DFT results

According to GGA-PBEsol, ZrGeN2 (space group P4/mmm) has an atomic volume of 11.8 Å³/atom.
At the rSCAN level, YLa₅O₉ (space group R3, rhombohedral) (remark: doubtful) shows a reciprocal of the direction-averaged inverse hole effective mass of 1.998 m0.
At the SevenNet-0 (machine-learned potential) level, IrFe₂CrTi₄ (space group R3m, rhombohedral) shows a heat of formation of -0.54 eV atom⁻¹.
According to vdW-DF-cx, BiGaInBr (space group P6₃mc, hexagonal) has an atomic volume of 34.0 Å³/atom.
According to r²SCAN, MnAgSrAs₂ (space group I4̄m2, tetragonal) has a density ρ of 5.978 g/cm^3, an avg. NN distance r_NN of 2.768 Å, a unit-cell parameter a of 4.202 Å, a unit cell dimension c of 12.59 Å and a mean distance d_avg of the 4 nearest atoms from the Ag site of 2.617 Å.
According to r²SCAN, tetragonal potassium hexachlorostannate(IV) (-1.5% uniaxial strain along [001]) has a unit-cell parameter a of 7.012 Å, a unit cell dimension c of 10.17 Å, a density ρ of 2.721 g/cm^3, an avg. NN distance r_NN of 2.629 Å, a minimum first-shell coordination distance d_min of Sn of 2.444 Å and a longest Sn bond length in the first coordination shell of 2.448 Å. As measured, unstrained K2SnCl6 (P4/mnc) has a = 7.058, c = 9.978 Å (diffraction). As measured, unstrained K2SnCl6 (cubic I1_1, Fm-3m) has a density of 2.7 g/cm³.
According to LDA+U, BiKGe₂O₆ (space group I4̄2m, tetragonal) has a theoretical energy gap of 1.36 eV.
According to PET-MAD-S 1.6 (machine-learned potential), tungsten carbide (space group P6₃mc, hexagonal) has a c44 of 17.51 GPa.
According to optB88-vdW, MoWTe₄ (space group P6̄m2, hexagonal) (+1.5% biaxial strain in the (0001) plane, other dimensions held) has a softest optical mode frequency at q = 0 (negative if unstable) of 18.41 cm-1.
At the GGA-PBEsol level, SnHfSe₄ (space group P4̄m2, tetragonal) shows an atomic volume of 24.3 Å³/atom.
At the HSE06+D3(BJ) level, BaSrCdAs2 (space group P3m1) (on the lattice of BaSrZnAs2) shows a theoretical direct band gap of 0.662 eV.
At the RPBE level, Ni₂PtIrSi₄ (space group Pm, monoclinic) (+2.4% biaxial strain in the (100) plane, other dimensions held) shows a theoretical energy gap of 0.00 eV.